Computed values

silver bismuth oxide (AgBiO2) in C2/m, no. 12 by HSE06@PBE => calculated minimum direct band gap 3.013 eV
BaPO3 in P21/c, no. 14, +3% strain along [100], no Poisson relaxation by HSE06@PBE => calculated minimum direct band gap 6.466 eV
ScZnAlC2 in P-4m2, at 6 GPa by PBEsol => calculated minimum direct band gap 0.456 eV
AlB4N4P in Cm, no. 8, pressurized to 5 GPa by GFN1-xTB (tight binding) => calculated minimum direct band gap 0.642 eV
hexagonal Na3Sb in P63/mmc by GW (G0W0@PBEsol) => calculated minimum direct band gap 0.994 eV; vs experiment: band gap 1.1 eV (α)
GeSiO4 in Cmmm, no. 65, -1% equibiaxial strain in (001) by GW (G0W0@PBE) => calculated minimum direct band gap 5.724 eV
Zr5SiN8 in F-43m by HSE06@PBE => calculated minimum direct band gap 2.103 eV
tungsten molybdenum selenide (WMoSe4) in P-6m2, no. 187 by rSCAN => calculated minimum direct band gap 1.418 eV; vs experiment: WMoSe4 (alloy, P63/mmc): smallest direct gap 1.56 eV (optical absorption at room temperature)
TlCl in Fm-3m, +1.5% uniaxial strain along [001] by HSE06@PBE => calculated minimum direct band gap 3.320 eV; vs experiment: unstrained TlCl (CsCl structure, Pm-3m): smallest direct gap 3.41 eV (4.2 K, X6+ to X6-)
HgB2TiO6 in R-3, no. 148 by GW (G0W0@PBEsol) => calculated minimum direct band gap 4.204 eV
CdMgCl4, sheet, +0.8% biaxial strain in its plane by HSE06 => calculated minimum direct band gap 5.622 eV
zirconium orthosilicate in P63mc, no. 186 by HSE06@PBE => calculated minimum direct band gap 6.463 eV